{"compound": "triclinic barium aluminum gallium oxide Ba2AlGa3O8", "space_group": "#1", "method": "HSE06", "VRH shear modulus G [GPa]": 37.57, "Hill-averaged Young's modulus [GPa]": 97.23, "maximum zone-centre vibrational frequency of the computational cell [cm-1]": 852.3, "Poisson's ratio (Voigt–Reuss–Hill average)": 0.294, "longitudinal sound speed in the polycrystalline material [km s⁻¹]": 5.163, "shear sound speed (polycrystalline) [km s⁻¹]": 2.790}
{"compound": "rhombohedral vanadium indium oxide VInO2", "space_group": "#166", "method": "MACE-MPA-0 (machine-learned potential)", "VRH shear modulus G [GPa]": 53.72, "Hill-averaged Young's modulus [GPa]": 140.6, "elastic stiffness coefficient c11 [GPa]": 188.9, "elastic stiffness coefficient c12 [GPa]": 100.9, "elastic stiffness coefficient c13 [GPa]": 47.47, "elastic stiffness coefficient c33 [GPa]": 348.3}
{"compound": "ZrTiSi", "space_group": "P4/nmm", "method": "PET-OMat-S (machine-learned potential)", "VRH shear modulus G [GPa]": 54.89, "Hill-averaged Young's modulus [GPa]": 143.3, "elastic stiffness coefficient c11 [GPa]": 156.6, "elastic stiffness coefficient c12 [GPa]": 118.8, "elastic stiffness coefficient c13 [GPa]": 78.13, "elastic stiffness coefficient c33 [GPa]": 248.1}
{"compound": "hexagonal IrGa2 intermetallic", "space_group": "#189", "method": "PET-MAD-S 1.6 (machine-learned potential)", "VRH shear modulus G [GPa]": 50.19, "Hill-averaged Young's modulus [GPa]": 136.2, "elastic stiffness coefficient c11 [GPa]": 235.5, "elastic stiffness coefficient c12 [GPa]": 168.2, "elastic stiffness coefficient c13 [GPa]": 100.5, "elastic stiffness coefficient c33 [GPa]": 227.1}
{"compound": "monoclinic scandium copper selenide ScCuSe2", "space_group": "#12", "method": "PBEsol", "VRH shear modulus G [GPa]": 33.92, "Hill-averaged Young's modulus [GPa]": 86.36, "Poisson's ratio (Voigt–Reuss–Hill average)": 0.273, "longitudinal sound speed in the polycrystalline material [km s⁻¹]": 4.424, "shear sound speed (polycrystalline) [km s⁻¹]": 2.473}
{"compound": "tetragonal NbRhPtAg intermetallic", "space_group": "#119", "method": "SevenNet-0 (machine-learned potential)", "VRH shear modulus G [GPa]": 36.96, "Hill-averaged Young's modulus [GPa]": 104.7, "elastic stiffness coefficient c11 [GPa]": 241.3, "elastic stiffness coefficient c12 [GPa]": 168.0, "elastic stiffness coefficient c13 [GPa]": 206.7, "elastic stiffness coefficient c33 [GPa]": 253.3}
{"compound": "rhombohedral zinc copper germanide Zn2Cu3Ge", "space_group": "#166", "method": "PET-OMat-S (machine-learned potential)", "VRH shear modulus G [GPa]": 39.78, "Hill-averaged Young's modulus [GPa]": 106.0, "elastic stiffness coefficient c11 [GPa]": 147.8, "elastic stiffness coefficient c12 [GPa]": 79.08, "elastic stiffness coefficient c13 [GPa]": 75.49, "elastic stiffness coefficient c33 [GPa]": 203.5}
{"compound": "In4GaAlP6", "space_group": "P3m1", "method": "PET-OMAD-S+D3(BJ) (machine-learned potential)", "VRH shear modulus G [GPa]": 32.52, "Hill-averaged Young's modulus [GPa]": 85.04, "elastic stiffness coefficient c11 [GPa]": 118.1, "elastic stiffness coefficient c12 [GPa]": 57.05, "elastic stiffness coefficient c13 [GPa]": 40.74, "elastic stiffness coefficient c33 [GPa]": 150.5}
{"compound": "tetragonal In2S2Te", "space_group": "#109", "method": "PBEsol", "VRH shear modulus G [GPa]": 10.59, "Hill-averaged Young's modulus [GPa]": 26.14, "elastic stiffness coefficient c11 [GPa]": 33.57, "elastic stiffness coefficient c12 [GPa]": 7.72, "elastic stiffness coefficient c13 [GPa]": 8.81, "elastic stiffness coefficient c33 [GPa]": 30.05}
{"compound": "orthorhombic cesium cadmium copper selenide CsCdCuSe2", "space_group": "#67", "method": "PET-OMat-S (machine-learned potential)", "VRH shear modulus G [GPa]": 6.14, "Hill-averaged Young's modulus [GPa]": 16.31, "Poisson's ratio (Voigt–Reuss–Hill average)": 0.329, "longitudinal sound speed in the polycrystalline material [km s⁻¹]": 2.204, "shear sound speed (polycrystalline) [km s⁻¹]": 1.113, "θD from the mean sound velocity [K]": 117.9}
{"compound": "rhombohedral LaYSbTe", "space_group": "#160", "method": "MACE-MPA-0 (machine-learned potential)", "VRH shear modulus G [GPa]": 28.48, "Hill-averaged Young's modulus [GPa]": 72.82, "elastic stiffness coefficient c11 [GPa]": 91.87, "elastic stiffness coefficient c12 [GPa]": 30.54, "elastic stiffness coefficient c13 [GPa]": 43.06, "elastic stiffness coefficient c33 [GPa]": 75.69}
{"compound": "tetragonal zinc mercury selenide ZnHg3Se4", "space_group": "#121", "method": "PET-MAD-S 1.6+D3(BJ) (machine-learned potential)", "VRH shear modulus G [GPa]": 15.89, "Hill-averaged Young's modulus [GPa]": 43.32, "elastic stiffness coefficient c11 [GPa]": 64.60, "elastic stiffness coefficient c12 [GPa]": 46.71, "elastic stiffness coefficient c13 [GPa]": 46.60, "elastic stiffness coefficient c33 [GPa]": 64.25}
{"compound": "trigonal La2In2SiGe3", "space_group": "#156", "method": "MACE-MPA-0 (machine-learned potential)", "VRH shear modulus G [GPa]": 19.45, "Hill-averaged Young's modulus [GPa]": 52.51, "maximum zone-centre vibrational frequency of the computational cell [cm-1]": 195.1, "E_mix (ref. LaInSi2 and LaInGe2, both P-3m1) [meV/atom]": -1.105, "Poisson's ratio (Voigt–Reuss–Hill average)": 0.350, "longitudinal sound speed in the polycrystalline material [km s⁻¹]": 3.666}
{"compound": "tetragonal FePb2 intermetallic", "space_group": "#136", "method": "MACE-MPA-0 (machine-learned potential)", "remark": "not the ground state", "VRH shear modulus G [GPa]": 28.14, "Hill-averaged Young's modulus [GPa]": 72.22, "Poisson's ratio (Voigt–Reuss–Hill average)": 0.283, "longitudinal sound speed in the polycrystalline material [km s⁻¹]": 3.014, "shear sound speed (polycrystalline) [km s⁻¹]": 1.658, "θD from the mean sound velocity [K]": 187.1}
{"compound": "monoclinic Mg4VPAs6", "space_group": "#8", "method": "PBEsol", "VRH shear modulus G [GPa]": 10.81, "Hill-averaged Young's modulus [GPa]": 30.38, "maximum zone-centre vibrational frequency of the computational cell [cm-1]": 384.7, "E_mix (ref. Mg2PAs3 and Mg2VAs3, both Cmc21) [meV/atom]": 2.383, "Poisson's ratio (Voigt–Reuss–Hill average)": 0.406, "longitudinal sound speed in the polycrystalline material [km s⁻¹]": 4.377}
{"compound": "Co4Al3GaGe4", "space_group": "I4mm", "method": "PET-OMat-S (machine-learned potential)", "VRH shear modulus G [GPa]": 61.08, "Hill-averaged Young's modulus [GPa]": 156.2, "elastic stiffness coefficient c11 [GPa]": 176.4, "elastic stiffness coefficient c12 [GPa]": 65.35, "elastic stiffness coefficient c13 [GPa]": 83.23, "elastic stiffness coefficient c33 [GPa]": 271.0}
{"compound": "IrCu2", "space_group": "P-62m", "method": "MACE-MPA-0 (machine-learned potential)", "VRH shear modulus G [GPa]": 25.75, "Hill-averaged Young's modulus [GPa]": 73.75, "elastic stiffness coefficient c11 [GPa]": 226.7, "elastic stiffness coefficient c12 [GPa]": 172.0, "elastic stiffness coefficient c13 [GPa]": 126.5, "elastic stiffness coefficient c33 [GPa]": 332.8}
{"compound": "Cu2CdPbS2Se2", "space_group": "Fmm2", "method": "PET-MAD-S 1.6 (machine-learned potential)", "VRH shear modulus G [GPa]": 20.34, "Hill-averaged Young's modulus [GPa]": 54.85, "Poisson's ratio (Voigt–Reuss–Hill average)": 0.348, "longitudinal sound speed in the polycrystalline material [km s⁻¹]": 3.859, "shear sound speed (polycrystalline) [km s⁻¹]": 1.863, "θD from the mean sound velocity [K]": 217.1}
{"compound": "Sc2Cd", "space_group": "P63/mmc", "method": "SevenNet-l3i5 (machine-learned potential)", "VRH shear modulus G [GPa]": 15.76, "Hill-averaged Young's modulus [GPa]": 43.16, "elastic stiffness coefficient c11 [GPa]": 85.94, "elastic stiffness coefficient c12 [GPa]": 57.35, "elastic stiffness coefficient c13 [GPa]": 33.64, "elastic stiffness coefficient c33 [GPa]": 79.72}
{"compound": "orthorhombic B3N2P", "space_group": "#44", "method": "AM05", "VRH shear modulus G [GPa]": 252.7, "Hill-averaged Young's modulus [GPa]": 578.8, "Poisson's ratio (Voigt–Reuss–Hill average)": 0.145, "Vickers hardness (empirical model) [GPa]": 38.16, "longitudinal sound speed in the polycrystalline material [km s⁻¹]": 13.55}
{"compound": "trigonal ZnH2CdO2Cl2", "space_group": "#156", "method": "MACE-MPA-0+D3(BJ) (machine-learned potential)", "VRH shear modulus G [GPa]": 14.98, "Hill-averaged Young's modulus [GPa]": 40.08, "elastic stiffness coefficient c11 [GPa]": 92.35, "elastic stiffness coefficient c12 [GPa]": 50.99, "elastic stiffness coefficient c13 [GPa]": 18.58, "elastic stiffness coefficient c33 [GPa]": 46.93}
{"compound": "trigonal magnesium lead tin sulfide MgPbSnS3", "space_group": "#156", "method": "PBEsol", "VRH shear modulus G [GPa]": 32.59, "Hill-averaged Young's modulus [GPa]": 83.79, "elastic stiffness coefficient c11 [GPa]": 100.7, "elastic stiffness coefficient c12 [GPa]": 40.86, "elastic stiffness coefficient c13 [GPa]": 50.38, "elastic stiffness coefficient c33 [GPa]": 102.6}
{"compound": "cubic LiScAuIn intermetallic", "space_group": "#216", "method": "PBEsol", "VRH shear modulus G [GPa]": 53.35, "Hill-averaged Young's modulus [GPa]": 134.3, "elastic stiffness coefficient c11 [GPa]": 128.1, "elastic stiffness coefficient c12 [GPa]": 75.34, "elastic stiffness coefficient c44 [GPa]": 85.22}
{"compound": "Ga2Al3P3Sb2", "space_group": "Imm2", "method": "PET-OMAD-S (machine-learned potential)", "VRH shear modulus G [GPa]": 36.47, "Hill-averaged Young's modulus [GPa]": 92.34, "Poisson's ratio (Voigt–Reuss–Hill average)": 0.266, "Vickers hardness (empirical model) [GPa]": 5.507, "longitudinal sound speed in the polycrystalline material [km s⁻¹]": 5.375, "shear sound speed (polycrystalline) [km s⁻¹]": 3.035}
{"compound": "NbPt2Cu", "space_group": "Pmmm", "method": "PET-OMat-S (machine-learned potential)", "VRH shear modulus G [GPa]": 93.14, "Hill-averaged Young's modulus [GPa]": 245.3, "Poisson's ratio (Voigt–Reuss–Hill average)": 0.317, "longitudinal sound speed in the polycrystalline material [km s⁻¹]": 4.826, "shear sound speed (polycrystalline) [km s⁻¹]": 2.498, "θD from the mean sound velocity [K]": 336.1}
{"compound": "cubic strontium dichloride", "measured": "shear modulus 16.1 GPa (fluorite), C11 70.2 GPa (195 K, ultrasonic pulse echo), C12 17.3 GPa (195 K, ultrasonic pulse echo)", "method": "PET-OMAD-S (machine-learned potential)", "VRH shear modulus G [GPa]": 14.53, "Hill-averaged Young's modulus [GPa]": 38.50, "elastic stiffness coefficient c11 [GPa]": 54.95, "elastic stiffness coefficient c12 [GPa]": 35.21, "elastic stiffness coefficient c13 [GPa]": 19.54, "elastic stiffness coefficient c33 [GPa]": 70.71}
{"compound": "orthorhombic Ti3NbCN3", "space_group": "#25", "method": "SevenNet-l3i5 (machine-learned potential)", "VRH shear modulus G [GPa]": 150.8, "Hill-averaged Young's modulus [GPa]": 386.6, "Poisson's ratio (Voigt–Reuss–Hill average)": 0.281, "longitudinal sound speed in the polycrystalline material [km s⁻¹]": 9.120, "shear sound speed (polycrystalline) [km s⁻¹]": 5.031, "θD from the mean sound velocity [K]": 771.7}
{"compound": "orthorhombic Ta2IrCo5 intermetallic", "space_group": "#38", "method": "PET-OMat-S (machine-learned potential)", "VRH shear modulus G [GPa]": 110.0, "Hill-averaged Young's modulus [GPa]": 286.3, "Poisson's ratio (Voigt–Reuss–Hill average)": 0.301, "longitudinal sound speed in the polycrystalline material [km s⁻¹]": 5.260, "shear sound speed (polycrystalline) [km s⁻¹]": 2.807, "θD from the mean sound velocity [K]": 401.0}
{"compound": "monoclinic mercury tin zinc telluride HgSnZn2Te4", "space_group": "#12", "method": "PET-MAD-S 1.6 (machine-learned potential)", "VRH shear modulus G [GPa]": 21.73, "Hill-averaged Young's modulus [GPa]": 56.54, "Poisson's ratio (Voigt–Reuss–Hill average)": 0.301, "longitudinal sound speed in the polycrystalline material [km s⁻¹]": 3.196, "shear sound speed (polycrystalline) [km s⁻¹]": 1.706, "θD from the mean sound velocity [K]": 189.8}
{"compound": "cubic Ti2MoPt intermetallic", "space_group": "#225", "method": "PET-OMAD-S (machine-learned potential)", "VRH shear modulus G [GPa]": 84.41, "Hill-averaged Young's modulus [GPa]": 220.3, "elastic stiffness coefficient c11 [GPa]": 318.6, "elastic stiffness coefficient c12 [GPa]": 122.9, "elastic stiffness coefficient c44 [GPa]": 76.48, "Poisson's ratio (Voigt–Reuss–Hill average)": 0.305}
{"compound": "monoclinic rubidium potassium silver phosphide RbKAgP", "space_group": "#11", "method": "PBEsol", "VRH shear modulus G [GPa]": 11.32, "Hill-averaged Young's modulus [GPa]": 29.28, "Poisson's ratio (Voigt–Reuss–Hill average)": 0.293, "longitudinal sound speed in the polycrystalline material [km s⁻¹]": 3.187, "shear sound speed (polycrystalline) [km s⁻¹]": 1.726, "θD from the mean sound velocity [K]": 187.2}
{"compound": "tetragonal Ir4CuAl3 intermetallic", "space_group": "#123", "method": "MACE-MPA-0 (machine-learned potential)", "VRH shear modulus G [GPa]": 111.5, "Hill-averaged Young's modulus [GPa]": 291.9, "elastic stiffness coefficient c11 [GPa]": 367.7, "elastic stiffness coefficient c12 [GPa]": 203.7, "elastic stiffness coefficient c13 [GPa]": 198.0, "elastic stiffness coefficient c33 [GPa]": 362.1}